First-principles data

ScFeO$_2$Cl$_2$, sheet by DFT-PBE (remark: not the ground state) => magnetic moment 0.83 μB per atom
ordered SnS$_{1.75}$Se$_{0.25}$ (space group R3m, #160), ε_[0001] = +2%, uniaxial by PBE+D3 => electron effective mass 0.44 electron masses
Y$_2$CN (space group R$\bar{3}$m, #166) by RPBE => calculated band gap 0.00 eV
WTiAl10 (space group P312), -3% uniaxial strain along [0001], other dimensions held by DFT-PBEsol => energy relative to the unstrained cell 10.92 meV/atom, uniaxial stress, positive in tension -7.386 GPa
ordered Sc$_{0.75}$Ga$_{0.25}$N (space group R$\bar{3}$m, #166) by DFT (r2SCAN) => volume 10.9 Å³ per atom
MnFe3Co4 (space group Cm) by RPBE => magnetic moment 2.19 μB per atom
rutile GeO2 (space group P42/mnm), +1% biaxial strain in the (001) plane by AM05 => energy relative to the unstrained cell 1.984 meV/atom, mean in-plane stress, positive in tension 3.144 GPa
aluminum orthotantalate (AlTaO$_4$) (space group Cmc2$_1$, #36), -1.5% (001) biaxial strain by DFT-PBEsol => volume 11.7 Å³ per atom; vs experiment: unstrained AlTaO4 (C2/m): volume 11.73 Å³/atom (diffraction)
TiBi$_2$PbO$_6$ (space group R3, #146) by DFT (LDA) => hole mass (harmonic mean over directions) 1.076 m_e
h-boron nitride (space group P6$_3$/mmc, #194), (0001)-plane biaxial strain: +2%, cell clamped out of plane by DFT (LDA) (remark: doubtful) => hole mass (harmonic mean over directions) 0.938 m_e
Zn2SSe (space group P-4m2), -1.6% biaxial strain in the (001) plane by Stillinger-Weber (force field) => energy relative to the unstrained cell 3.579 meV/atom, mean in-plane stress, positive in tension -1.703 GPa
trilithium bismuthide (Li$_3$Bi) (space group P6$_3$/mmc, #194) by DFT-PBEsol => lowest optical phonon at the zone centre (negative if imaginary) 38.08 cm⁻¹
In$_3$PAs$_2$ (space group Imm2, #44) by DFT (LDA) => volume 26.7 Å³ per atom
Ca3InCrO6 (space group R-3c) by DFT (r2SCAN) => largest spin moment on one atom 2.830 μB
Ga$_2$ScAu (space group Fm$\bar{3}$m, #225) by PET-MAD-S 1.6 (machine-learned potential) => formation energy -0.35 eV per atom
Pb$_2$ScSbO$_6$ (space group P4/mmm, #123), P4/mmm site ordering, fraction of unlike pairs = 67% by rSCAN => calculated band gap 2.74 eV